Calculated properties

[DFT (r2SCAN)] Ni3InGeSi in P-6m2: volume = 14.2 Å³/atom
[r2SCAN+U] iron oxide Fe5O8 in No. 9: volume = 10.7 Å³/atom
[DFT (r2SCAN)] Zr2GeN4 in Fd-3m: volume = 12.4 Å³/atom
[DFT (r2SCAN)] Tm2PdSi3 in P6/mmm: volume = 18.7 Å³/atom
[hybrid DFT (HSE06)] Ba6Cu3Sn3SbTe16 in No. 161: volume = 37.2 Å³/atom
[DFT (r2SCAN)] silica in No. 217: volume = 18.8 Å³/atom; vs expt.: SiO2 (P3121): volume 12.62 Å³/atom (diffraction)
[r2SCAN+rVV10] ruthenium tin antimonide Ru3Sn4Sb3 in No. 229: volume = 20.5 Å³/atom
[r2SCAN+rVV10] La5YO6Te3 in No. 44: volume = 21.6 Å³/atom
[DFT (r2SCAN)] Nb6PtPb intermetallic in No. 200: volume = 18.2 Å³/atom
[DFT (r2SCAN)] Tm3Mg11 intermetallic in No. 71: volume = 24.6 Å³/atom
[DFT (r2SCAN)] cesium thallium gallium antimonide Cs6TlGaSb4 in No. 2: volume = 50.8 Å³/atom
[r2SCAN+U] copper magnesium tantalum oxide Cu3Mg2TaO6 in No. 193: volume = 11.8 Å³/atom
[DFT (r2SCAN)] Hf3Au4Sn4 intermetallic in No. 121: volume = 24.0 Å³/atom
[DFT (r2SCAN)] titanium carbide Ti8C7 in No. 225: volume = 10.8 Å³/atom
[r2SCAN+rVV10] (NO)(BF3)(B2F7) in P1: volume = 12.0 Å³/atom
[DFT (r2SCAN)] LiAlSiS4 in No. 7: volume = 21.2 Å³/atom
[DFT (r2SCAN)] strontium mercury titanium oxide SrHg3Ti4O12 in No. 204: volume = 11.5 Å³/atom
[r2SCAN+rVV10] MgTlBi intermetallic in No. 129: volume = 30.4 Å³/atom
[r2SCAN+rVV10] NaAc3GeTe3 in No. 221: volume = 36.2 Å³/atom
[DFT (r2SCAN)] Sr3Ti2O6 in Imm2: volume = 14.0 Å³/atom
[r2SCAN+rVV10] Bi9Sb4As3 in No. 166: volume = 30.0 Å³/atom
[DFT (r2SCAN)] Li11Ni5Ge4O17F3 in P-1: volume = 8.5 Å³/atom
[DFT (r2SCAN)] copper molybdenum oxide CuMo2O7 in No. 5: volume = 13.3 Å³/atom
[r2SCAN+rVV10] KLi2BaBi2Te2 in No. 99: volume = 32.1 Å³/atom